Simulation summary

formula	space group	case	lab value	method	remark	calculated band gap [eV]
beta-silicon nitride	-	[0001], [11-20] shear strain component = +4.5%	unstrained Si3N4 (amorphous): band gap 5.0 eV (stoichiometric)	DFT (PBE)	-	4.3
C15 ZrV2	Fd-3m	-1.2% biaxial strain in the (001) plane	unstrained ZrV2 (Fd-3m): band gap 0 eV (a metal, no gap)	AM05	-	0.0
ScNbO₄ (scandium niobate)	P-4m2	-	ScNbO4 (monoclinic wolframite-type, P2/c): band gap 4.8 eV (powder, UV-vis diffuse reflectance)	DFT (PBEsol)	-	1.9
PbZrO₃ (lead zirconate)	P4mm	-	-	rVV10	-	2.1
Li2O	Pn-3m	-	Li2O (Fm-3m): band gap 8.0 eV	HSE06 hybrid DFT	-	4.2
In4P2AsSb	P-42m	-	-	SCAN	-	0.0
VZrHfN₃	P3m1	-2.4% (0001) biaxial strain	-	revTPSS	doubtful	0.0
Nb3C2	P63/mmc	-	-	AM05	-	0.0
Pb2FeTaO6	Fm-3m	+3% uniaxial strain along [111], other dimensions held	-	r²SCAN0	not the ground state	4.1
wurtzite indium antimonide	-	-	InSb (F-43m): band gap 0.16 eV	DFT (PBEsol)	-	0.0
ZnB2ZrO6	R-3	on the lattice of CdB2ZrO6	-	HSE06@PBE	-	5.4
Ga3P2As	P3m1	+3.6% shear strain between [1-100] and [0001]	-	HSE06@PBE	-	1.8
spinel magnesium gallate	Fd-3m	at 1.5 gigapascals	-	PBEsol+D3(BJ)	-	3.4
TaNbO5	Cm	-	-	HSE06@PBE	-	4.0
VBC	P-6m2	-1.2% (11-20) biaxial strain	-	DFT (PBE)	-	0.0
ordered GaTe₀.₂₅Se₀.₅S₀.₂₅	Cm	-1.2% (001) biaxial strain	-	HSE06@PBE	-	0.9
SbBN₂	R3	-	-	PBE+D3(BJ)	-	2.4
InB₃N₄	P-43m	-	-	PBE0	-	5.4
chalcopyrite silver indium selenide	I-42d	at 6 gigapascals	AgInSe2 (chalcopyrite, I-42d) at ambient pressure: band gap 1.24 eV (direct)	DFT (PBE)	-	0.0
ordered Ge₀.₁₂₅Si₀.₈₇₅	R3m	-	-	DFT (PBE)	-	0.6
InTlMg₂H₆	P4/mmm	+3.6% biaxial strain in (100), no Poisson relaxation	-	HSE06@PBE	-	0.8
ordered KTa₀.₅Nb₀.₅O₃	P4/mmm	+2.4% strain applied along the [001] axis	unstrained KTa0.5Nb0.5O3 (alloy): band gap 3.6 eV	r2SCAN meta-GGA	-	1.9
ordered Ba₀.₅Sr₀.₅HfO₃	Imm2	-	-	DFT (PBEsol)	-	3.9
PbEuS₂	R-3m	-	-	DFT (PBEsol)	-	0.0
LaTaO4	P-4m2	-	-	HSEsol	-	3.4
In2GaAs3	P3m1	-	-	HSE06 hybrid DFT	-	0.4
SnHfO3	-	sheet	-	HSE06@PBE	-	4.7
NaNbN2	R-3m	+3% biaxial strain in the (0001) plane	-	DFT-LDA	-	1.1
GeSc₂Se₂Te₂	Imm2	-	-	DFT-LDA	-	0.2
InP (indium phosphide)	-	+1% (001) biaxial strain	unstrained InP (zinc blende, F-43m): band gap 1.34 eV (300 K)	PBEsol+D3(BJ)	-	0.6
GaAl₂In₃Se₆	-	isolated sheet, lattice fixed to that of In₃Al₂GaS₆	-	HSE06@PBE	-	2.1
NbTiCa₂Se₆	P-3m1	-	-	DFT-LDA	-	0.0